First-principles data

formula  symmetry  system  functional  remark  result  measured
AgCuBi2O2S2  P-4m2  -  r²SCAN+D3(BJ)  -  a-axis length 3.881 angstrom; unit-cell parameter c 8.868 angstrom; volumetric mass density 8.523 g/cc; nearest-neighbor distance averaged over all atoms 2.429 angstrom  -
Sr2FeCrSe6  Fm-3m  under 2 GPa pressure  PBEsol  -  a-axis length 9.611 angstrom; volumetric mass density 5.663 g/cc; nearest-neighbor distance averaged over all atoms 2.593 angstrom; shortest bond length from Cr to its first coordination sphere 2.418 angstrom; d_max from Cr to its first coordination shell 2.418 angstrom; volume strain εV -3.005 %  -
KInCl3  R3  -  HSE06  -  a-axis length 7.588 angstrom; unit-cell parameter c 19.65 angstrom; volumetric mass density 2.646 g/cc; nearest-neighbor distance averaged over all atoms 2.713 angstrom  -
Pd3SeS5  R3  +2% biaxial strain in the (0001) plane  r²SCAN+D3(BJ)  -  a-axis length 6.333 angstrom; unit-cell parameter c 13.90 angstrom; volumetric mass density 5.763 g/cc; nearest-neighbor distance averaged over all atoms 2.422 angstrom; shortest bond length from Se to its first coordination sphere 2.503 angstrom; d_max from Se to its first coordination shell 2.503 angstrom  -
MgPtNiIn  F-43m  under 2 GPa pressure  r2SCAN  -  a-axis length 6.272 angstrom; volumetric mass density 10.58 g/cc; nearest-neighbor distance averaged over all atoms 2.716 angstrom; shortest bond length from In to its first coordination sphere 2.716 angstrom; d_max from In to its first coordination shell 2.716 angstrom; volume strain εV -1.401 %  -
Ba3NiO4  R-3c  -1% uniaxial deformation along [0001]  r2SCAN  -  a-axis length 7.845 angstrom; unit-cell parameter c 16.50 angstrom; volumetric mass density 6.058 g/cc; nearest-neighbor distance averaged over all atoms 2.275 angstrom; shortest bond length from Ba to its first coordination sphere 2.731 angstrom; d_max from Ba to its first coordination shell 2.846 angstrom  -
Cs2NaZnF6  Fm-3m  biaxial ε∥ = -0.5%, (111) plane  r2SCAN  -  a-axis length 8.682 angstrom; volumetric mass density 4.753 g/cc; nearest-neighbor distance averaged over all atoms 2.227 angstrom; shortest bond length from F to its first coordination sphere 1.965 angstrom; d_max from F to its first coordination shell 1.965 angstrom; relative change in the (111) interplanar spacing 0.360 %  -
SiO2  P212121  +0.5% biaxial strain in the (001) plane  PBEsol  -  a-axis length 7.070 angstrom; b-axis length 7.171 angstrom; unit-cell parameter c 7.139 angstrom; volumetric mass density 2.205 g/cc; nearest-neighbor distance averaged over all atoms 1.620 angstrom; shortest bond length from O to its first coordination sphere 1.620 angstrom  SiO2 (P212121): a = 7.09, b = 7.22, c = 7.3 Å (diffraction, on the paper's own axes); unstrained SiO2 (β-tridymite, P212121): density = 2.239 g/cm³ (428 K)
Ta2GaSi  P63/mmc  -  r2SCAN  -  a-axis length 3.545 angstrom; unit-cell parameter c 12.80 angstrom; volumetric mass density 10.96 g/cc; nearest-neighbor distance averaged over all atoms 2.547 angstrom  -
CsHgN3O6  R3  -  HSE06  -  a-axis length 7.925 angstrom; unit-cell parameter c 9.641 angstrom; volumetric mass density 4.480 g/cc; nearest-neighbor distance averaged over all atoms 1.535 angstrom; shortest bond length from Cs to its first coordination sphere 3.239 angstrom; d_max from Cs to its first coordination shell 3.381 angstrom  a = 7.83 Å (powder X-ray diffraction)
Ge9Sn  I-4  biaxial ε∥ = +0.8%, (001) plane  r2SCAN  -  a-axis length 9.184 angstrom; unit-cell parameter c 5.734 angstrom; volumetric mass density 5.304 g/cc; nearest-neighbor distance averaged over all atoms 2.486 angstrom; shortest bond length from Ge to its first coordination sphere 2.468 angstrom; d_max from Ge to its first coordination shell 2.632 angstrom  -
Mg3Hg2STe4  R3m  -  HSE06  -  a-axis length 4.496 angstrom; unit-cell parameter c 55.06 angstrom; volumetric mass density 5.253 g/cc; nearest-neighbor distance averaged over all atoms 2.726 angstrom; shortest bond length from Te to its first coordination sphere 2.764 angstrom; d_max from Te to its first coordination shell 2.830 angstrom  -
MgHg3Se3Te  P3m1  biaxial ε∥ = +1.5%, (11-20) plane  r2SCAN  -  a-axis length 4.443 angstrom; unit-cell parameter c 14.58 angstrom; volumetric mass density 6.703 g/cc; nearest-neighbor distance averaged over all atoms 2.678 angstrom; shortest bond length from Te to its first coordination sphere 2.797 angstrom; d_max from Te to its first coordination shell 2.858 angstrom  -
Ta2Zn  Fmmm  -  PBEsol  -  a-axis length 3.522 angstrom; b-axis length 4.305 angstrom; unit-cell parameter c 13.05 angstrom; volumetric mass density 14.35 g/cc; nearest-neighbor distance averaged over all atoms 2.764 angstrom  -
Ag3AlGa2S6  P31m  P31m ordering, 67% unlike pairs  HSE06  -  a-axis length 6.155 angstrom; unit-cell parameter c 6.850 angstrom; volumetric mass density 5.041 g/cc; nearest-neighbor distance averaged over all atoms 2.421 angstrom  -
BaPdRhGe2  F222  I-4m2 atomic arrangement  r2SCAN  doubtful: a label or description may not fit the structure that was computed  a-axis length 5.851 angstrom; b-axis length 6.226 angstrom; unit-cell parameter c 12.07 angstrom  -
Hf3NbO8  P-4m2  -  r2SCAN  -  a-axis length 3.558 angstrom; unit-cell parameter c 10.28 angstrom; volumetric mass density 9.655 g/cc; nearest-neighbor distance averaged over all atoms 2.046 angstrom; shortest bond length from Hf to its first coordination sphere 2.050 angstrom; d_max from Hf to its first coordination shell 2.050 angstrom  -
La2PdCuO6  R-3  biaxial ε∥ = +3%, (0001) plane  r2SCAN  -  a-axis length 5.821 angstrom; unit-cell parameter c 12.85 angstrom; volumetric mass density 7.184 g/cc; nearest-neighbor distance averaged over all atoms 2.122 angstrom; shortest bond length from Cu to its first coordination sphere 2.041 angstrom; d_max from Cu to its first coordination shell 2.041 angstrom  -
PbSn2Se3  Immm  biaxial ε∥ = +0.75%, (001) plane  r2SCAN  -  a-axis length 4.321 angstrom; b-axis length 6.118 angstrom; unit-cell parameter c 12.81 angstrom; volumetric mass density 6.681 g/cc; nearest-neighbor distance averaged over all atoms 3.015 angstrom; shortest bond length from Se to its first coordination sphere 3.000 angstrom  -
MgZnO2  Cm  biaxial ε∥ = -0.8%, (001) plane  r2SCAN  -  a-axis length 11.65 angstrom; b-axis length 3.238 angstrom; unit-cell parameter c 7.675 angstrom; volumetric mass density 4.305 g/cc; nearest-neighbor distance averaged over all atoms 1.961 angstrom; shortest bond length from Zn to its first coordination sphere 1.963 angstrom  -
HfZr2SiC4  P3m1  under 5 GPa pressure  HSE06  -  a-axis length 3.417 angstrom; unit-cell parameter c 11.30 angstrom; volumetric mass density 6.353 g/cc; nearest-neighbor distance averaged over all atoms 2.050 angstrom; shortest bond length from Hf to its first coordination sphere 2.109 angstrom; d_max from Hf to its first coordination shell 2.179 angstrom  -
BiSb6As  R3m  -  PBEsol  -  a-axis length 8.571 angstrom; unit-cell parameter c 11.22 angstrom; volumetric mass density 7.079 g/cc; nearest-neighbor distance averaged over all atoms 2.848 angstrom  -
SnSi2O6  C222  biaxial ε∥ = -2.4%, (001) plane  r2SCAN  -  a-axis length 5.064 angstrom; b-axis length 9.325 angstrom; unit-cell parameter c 6.053 angstrom; volumetric mass density 3.147 g/cc; nearest-neighbor distance averaged over all atoms 1.641 angstrom; shortest bond length from O to its first coordination sphere 1.600 angstrom  -
SiF4  C2/c  -1% biaxial strain in the (001) plane  HSE06+D3  -  a-axis length 8.912 angstrom; b-axis length 4.380 angstrom; unit-cell parameter c 8.556 angstrom; volumetric mass density 2.325 g/cc; nearest-neighbor distance averaged over all atoms 1.564 angstrom; shortest bond length from F to its first coordination sphere 1.564 angstrom  unstrained SiF4 (cubic, I-43m): density = 2.12 g/cm³
C20F14N4  P-1  under 3 GPa pressure  r²SCAN+D3(BJ)  -  a-axis length 6.496 angstrom; b-axis length 7.693 angstrom; unit-cell parameter c 8.281 angstrom; volumetric mass density 2.308 g/cc; nearest-neighbor distance averaged over all atoms 1.332 angstrom; mean distance between the F site and its first-shell neighbors 1.321 angstrom  -
C26H16O2  P21/c  -  HSE06+D3  -  a-axis length 17.72 angstrom; b-axis length 7.525 angstrom; unit-cell parameter c 6.610 angstrom; volumetric mass density 1.376 g/cc; nearest-neighbor distance averaged over all atoms 1.163 angstrom; conventional-cell β 99.13 °  a = 17.914, b = 7.661, c = 6.658 Å (single crystal, 296 K, single-crystal X-ray diffraction, on the paper's own axes)
PtS2O8  C2/m  -  r²SCAN+rVV10  -  a-axis length 9.575 angstrom; unit-cell parameter c 4.553 angstrom; volumetric mass density 4.628 g/cc; nearest-neighbor distance averaged over all atoms 1.525 angstrom; conventional-cell β 101.1 °  -
wurtzite-stannite MgCu2SiSe4  -  biaxial ε∥ = +1.5%, (010) plane  r2SCAN  -  a-axis length 8.068 angstrom; b-axis length 6.690 angstrom; unit-cell parameter c 6.611 angstrom; volumetric mass density 4.610 g/cc; nearest-neighbor distance averaged over all atoms 2.367 angstrom; shortest bond length from Si to its first coordination sphere 2.294 angstrom  MgCu2SiSe4 (Pmn21): a = 7.953, b = 6.797, c = 6.507 Å (single crystal, 293 K, single-crystal X-ray diffraction, on the paper's own axes); unstrained MgCu2SiSe4 (orthorhombic, Pmn21): density = 4.676 g/cm³ (single crystal, calculated from X-ray cell)
BaBi2Al2O7  R32  -  HSE06  -  a-axis length 5.525 angstrom; unit-cell parameter c 24.26 angstrom; volumetric mass density 5.604 g/cc; nearest-neighbor distance averaged over all atoms 1.891 angstrom; shortest bond length from Al to its first coordination sphere 1.739 angstrom; d_max from Al to its first coordination shell 1.765 angstrom  -
PtZn2Ge  P63/mmc  +1.5% biaxial strain in the (0001) plane  r2SCAN  -  a-axis length 4.360 angstrom; unit-cell parameter c 7.917 angstrom; volumetric mass density 10.15 g/cc; nearest-neighbor distance averaged over all atoms 2.559 angstrom; shortest bond length from Zn to its first coordination sphere 2.600 angstrom; d_max from Zn to its first coordination shell 2.860 angstrom  -
TaPt3Se8  C2/m  -  r²SCAN+D3(BJ)  -  a-axis length 23.61 angstrom; b-axis length 3.675 angstrom; unit-cell parameter c 6.365 angstrom; volumetric mass density 8.728 g/cc; nearest-neighbor distance averaged over all atoms 2.527 angstrom; conventional-cell β 105.6 °  -
Cd2GeSiN4  I-42m  biaxial ε∥ = -1.5%, (001) plane  r2SCAN  -  a-axis length 4.320 angstrom; unit-cell parameter c 10.47 angstrom; volumetric mass density 6.481 g/cc; nearest-neighbor distance averaged over all atoms 1.893 angstrom; shortest bond length from N to its first coordination sphere 1.759 angstrom; d_max from N to its first coordination shell 1.880 angstrom  -